{"formula": "tetragonal K₂InNbS₄", "sg": "I4̄2m", "xc": "r²SCAN+rVV10", "net magnetic moment [μB per atom]": 0.00}
{"formula": "Y2O2S", "sg": "P63/mmc", "xc": "rev-vdW-DF2", "volume [Å³ per atom]": 16.4}
{"formula": "trigonal Sb₄O₅", "sg": "P3m1", "xc": "r2SCAN", "density [g/cm³]": 4.95, "energy above competing phases [meV/atom]": 37, "cohesive energy [eV/atom]": 3.97}
{"formula": "cubic LiCuSb", "sg": "F4̄3m", "xc": "isotropic Eliashberg theory in r²SCAN", "superconducting temperature by isotropic Eliashberg theory in r2SCAN [K]": 0.0}
{"formula": "Th2MgSi2", "sg": "P4/mbm", "xc": "PBEsol", "formation energy [eV per atom]": -0.61}
{"formula": "TbZrSb", "sg": "I4/mmm", "xc": "r2SCAN", "density [g/cm³]": 8.09, "energy above competing phases [meV/atom]": -3, "states at Fermi level [per eV per atom]": 0.96}
{"formula": "monoclinic Ba₂OsN₄", "sg": "P2₁/m", "xc": "r2SCAN", "density [g/cm³]": 6.20, "energy above competing phases [meV/atom]": 28, "cohesive energy [eV/atom]": 5.13}
{"formula": "cubic MgIrSn", "sg": "F4̄3m", "xc": "r2SCAN", "mean linear thermal expansion at 300 K in the full quasi-harmonic approximation by r2SCAN [10⁻⁶/K]": 9.7, "share of the positive part of the expansion at 300 K that modes with a negative Grüneisen parameter cancel, by r2SCAN [%]": 0.0}
{"formula": "(H3O)LiSO4", "sg": "R3", "xc": "PBEsol, for one domain at 0 K", "size of the longitudinal piezoelectric coefficient d along c [pC/N]": 5.4}
{"formula": "InSnCl3", "sg": "R3c", "xc": "r²SCAN+rVV10", "volume [Å³ per atom]": 29.5}
{"formula": "NaSbS2", "sg": "R-3m", "xc": "optB86b-vdW", "density [g/cm³]": 3.82, "lab value": "NaSbS2 (β, NaCl type, high-temperature modification, Fm-3m): density 3.6 g/cm³ (X-ray density)"}
{"formula": "Y3Ni4In13", "sg": "Pm-3n", "xc": "r2SCAN", "volume [Å³ per atom]": 21.4}
{"formula": "tetragonal LiInSnTe₄", "sg": "I4̄", "xc": "r²SCAN with spin-orbit coupling", "share of the conduction edge's spins on one axis in r2SCAN [%]": 50, "spin splitting at the conduction edge in r2SCAN [meV]": 0.000, "spin splitting at the valence edge in r2SCAN [meV]": 18, "Rashba coefficient of the conduction edge in r2SCAN [eV Å]": 0.10, "Rashba coefficient of the valence edge in r2SCAN [eV Å]": 0.69}
{"formula": "tetragonal RbBF₄", "sg": "I4₁/amd", "xc": "r²SCAN+rVV10", "remark": "without LO-TO splitting", "highest zone-center phonon frequency [cm⁻¹]": 1072}
{"formula": "hexagonal ZnIn₂S₄", "sg": "P6₃mc", "xc": "HSE06+D3", "calculated least direct gap [eV]": 1.23, "density [g/cm³]": 4.54, "energy above competing phases [meV/atom]": 86, "lab value": "band gap 2.5 eV (hexagonal, powder, 300 K, UV-Vis diffuse reflectance); ZnIn2S4 ((III)a layered polytype, R3m): density 4.38 g/cm³"}
{"formula": "trigonal Ba₂MgF₆", "sg": "P3̄m1", "xc": "r2SCAN", "net magnetic moment [μB per atom]": 0.00}